Within PBEsol, hexagonal Sr₃BAsO₃ in P6₃/mmc, #194 is found to have a mean electron effective mass of 0.25 m_e.
Within HSE06, monoclinic ordered Sn₀.₂₅Ge₀.₇₅S in Pm, #6 (+2.4% biaxial strain in the (001) plane, other dimensions held) is found to have a calculated smallest direct gap of 2.024 eV. As measured, Sn0.25Ge0.75S (Pnma) has a smallest direct gap of 1.43 eV (nanostructure, diffuse reflectance).
Within PBEsol, orthorhombic Cr₂InB₂ in Cmmm, #65 (+1.5% uniaxial strain along [010]) is found to have a calculated band gap of 0.00 eV.
Within PBEsol, monoclinic Y₃Sc₂InN₆ in P2/m, #10 is found to have a volume of 13.1 Å³/atom.
rhombohedral InAlNSb in R3m, #160 was studied in TM (remark: doubtful: it includes the strain energy of another functional's geometry), where its formation energy equals -0.01 eV/atom.
Within r2SCAN, MgIn2SnO6 in R3 (+1% uniaxial strain along [1-100], other dimensions held) is found to have a lowest optical phonon at the zone centre (negative if imaginary) of 137.7 cm⁻¹, a mean electronic relative permittivity of 4.043 and a long-wavelength refractive index (mean over directions) of 2.011.
rhombohedral ordered Rb₂S₀.₅Se₀.₅ in R3̄m, #166 was studied in PBEsol, where its volume equals 39.7 Å³/atom.
orthorhombic Ta₂O₅ in Pmmn, #59 (-1% uniaxial strain along [001]) was studied in HSE06, where its calculated band gap equals 3.68 eV. Experiment gives unstrained Ta2O5 (phase not stated) a band gap of 4.0 eV (approximate).
Within BLYP, rhombohedral Cs₃PS₃ in R3m, #160 (remark: doubtful: it relaxed to a cell whose proportions differ from the given one's by over 8%) is found to have a volume of 40.3 Å³/atom.
cubic LiAg₂AlF₆ in Fm3̄m, #225 was studied in PET-MAD-S 1.6 (machine-learned potential), where its formation energy equals -2.71 eV/atom.
Within HSE06+BSE, cubic Li₃TaS₄ in P4̄3m, #215 is found to have a binding energy of the lowest direct exciton of 2.128 eV and an energy of the lowest bright exciton of 2.728 eV.
Within r2SCAN, Al2CS in P-4m2 is found to have a hole mass (harmonic mean over directions) of 0.489 m_e.